[vdW-DF3-opt2] orthorhombic lithium iron(II) phosphate (LiFePO4) (space group Pnma, no. 62): E_f = -2.1 eV per atom; vs measured: formation enthalpy -1616 kJ/mol (high-temperature drop calorimetry)
[optB88-vdW] orthorhombic bismuth zinc oxyborate (Bi2ZnB2O7) (space group Pba2, no. 32): E_f = -2.0 eV per atom
[revPBE+D3] trigonal caesium hexafluorohafnate (Cs2HfF6) (space group P-3m1, no. 164): E_f = -3.4 eV per atom
[vdW-DF3-opt2] 2-manganese tetraphosphide (space group P-1, no. 2): E_f = -0.4 eV per atom
[revPBE+D3] tetragonal bismuth oxyselenide (Bi2O2Se) (space group I4/mmm, no. 139): E_f = -1.0 eV per atom; vs measured: formation enthalpy -438 kJ/mol (give or take 0.035, at 298 K, from decomposition pressures)
[BLYP] cotunnite-type calcium dihydride (space group Pnma, no. 62): E_f = -0.6 eV per atom; vs measured: formation enthalpy -192.5 kJ/mol (298 K)
[BLYP] beta-FeB (space group Pnma): E_f = -0.2 eV per atom; vs measured: formation enthalpy -17 kcal/mol, or -0.369 eV/atom (298 K)
[rev-vdW-DF2] DyNiSb (space group F-43m): E_f = -0.9 eV per atom
[PBE+D3] monoclinic HgSb4S8 (space group C2/c, no. 15): E_f = -0.3 eV per atom
[HSEsol] tetragonal Nb5Ga3 (space group I4/mcm, no. 140): E_f = -0.5 eV per atom; vs measured: formation enthalpy -212 kJ/mol, or -0.2747 eV/atom (powder, high-temperature direct synthesis calorimetry)
[r2SCANh] hexagonal Re2C (space group P63/mmc, no. 194): E_f = -0.1 eV per atom
[r2SCANh] InI (space group Cmcm): E_f = -0.6 eV per atom; vs measured: formation enthalpy -0.6006 eV/atom (orthorhombic, 298 K)
[r2SCANh] delafossite palladium cobalt oxide: E_f = -1.1 eV per atom
[SCAN] half-Heusler MnIrSn: E_f = -0.3 eV per atom
[optB88-vdW] marcasite-type RuP2 (space group Pnnm): E_f = -0.6 eV per atom
[HSEsol] L12 LaPd3 (space group Pm-3m): E_f = -1.0 eV per atom
[HSEsol] tetragonal neodymium tetraboride (NdB4) (space group P4/mbm, no. 127): E_f = -0.6 eV per atom; vs measured: formation enthalpy -266 kJ/mol (give or take 0.016, at 298 K)
[r2SCAN-L] orthorhombic K2AgVS4 (space group Fddd, no. 70): E_f = -1.1 eV per atom
[MACE-MPA-0 (a learned potential that was trained on PBE), at its own relaxed structure and not DFT's] C15 LaRh2: E_f = -0.7 eV per atom
[rVV10] monoclinic BaIn2O4 (space group P21/c, no. 14): E_f = -2.1 eV per atom
[r2SCAN-L] monoclinic Cs2ZnGe3S8 (space group P21/c, no. 14) (remark: it relaxed far from the starting structure): E_f = -0.8 eV per atom
[BEEF-vdW] KBaB5O9 (space group P21/c): E_f = -2.6 eV per atom
[LAK] orthorhombic Ba3ThSe7 (space group Imm2, no. 44): E_f = -1.9 eV per atom
[BLYP] orthorhombic tritantalum pentanitride (Ta3N5) (space group Cmcm, no. 63): E_f = -1.1 eV per atom; vs measured: formation enthalpy -849.8 kJ/mol (powder, high-temperature oxide melt drop solution calorimetry)